Calculated properties

Bi12TiO20 (I23) / rev-vdW-DF2 / orientation-averaged shear modulus G 32.3 GPa / polycrystalline elastic modulus E 81.9 GPa / orientation-averaged Poisson's ratio 0.267 / second-order elastic constant C11 122 GPa / second-order elastic constant C12 27.1 GPa / second-order elastic constant C13 27.1 GPa [experiment: C11 125 GPa (295 K), C12 26 GPa (295 K, piezoelectric resonance)]